DFT results

Li2Ti12O25 (P1) / HSE06, of the electrons alone, at long wavelengths / optical birefringence: 0.214 / n: 2.095
BaCu2S2 (barium copper sulfide) (I4/mmm, #139) / r²SCAN / volume per atom: 19 Å^3/atom; vs lab value: BaCu2S2 (Pnma): volume 19.51 Å³/atom (diffraction)
Pb2ZrTiO6 (lead zirconium titanium oxide) (P4mm, #99) / r²SCAN / ε∞ (r2SCAN): 5.78; vs lab value: PbZr0.5Ti0.5O3 (perovskite, P4mm): electronic permittivity 5.64 (film, spectroscopic ellipsometry)
Ta4GaSi (tantalum gallium silicide) (P4/mcc, #124), (3 3 2)-oriented surface / r²SCAN / surface energy γ: 2.7 J m-2
Ca3Nb4O12F2 (R-3m), (21-31) surface / r²SCAN / surface energy γ: 1.1 J m-2
Hf5TiC5 (C2/m), (101) surface / r²SCAN / work function: 3.6 eV
HfIr2 (I41/amd) / G0W0 from r²SCAN / G0W0 quasiparticle lifetime of electrons 2 eV above the Fermi level: 15.92 fs / G0W0 electron inelastic mean free path at 2 eV: 3.3 nm / G0W0 electron inelastic mean free path at 5 eV: 1.2 nm / inelastic lifetime τ of 2 eV holes in the G0W0 approximation: 6.2 fs / G0W0 hole inelastic mean free path at 2 eV: 1.3 nm
Ba1 Ga2 Ge1 S6 (P1, #1) / r²SCANh / volume per atom: 24 Å^3/atom
NbNiAs2 (niobium nickel arsenide) (Pnma, #62) / isotropic Eliashberg theory in r²SCAN / isotropic Eliashberg Tc (r2SCAN, SOC-corrected where applicable): 0.0 K
Dy1 P1 Se4 (P-1, #2) / HSE06+D3 / mean phonon thermal conductivity κph at 300 K for isotopically pure material (Boltzmann transport, HSE06): 1.67 W/(m K)
YHf2N3 (yttrium hafnium nitride) (P-3m1, #164), (10-13)-oriented surface / r²SCAN / surface energy γ: 1.8 J m-2
Co4ZnGa11 intermetallic (P2/m, #10) / Boltzmann equation in r²SCAN (remark: without scattering by electrons; metallic, and in good metals electrons carry most of the heat; the lattice part leaves out scattering by electrons, so may be too high) / κL,max/κL,min at 300 K (r2SCAN, BTE): 1.48 / lattice thermal conductivity along the least conductive direction at 300 K (BTE, r2SCAN): 1.73 W/(m K) / r2SCAN direction-averaged lattice thermal conductivity κL at 300 K: 2.22 W/(m K)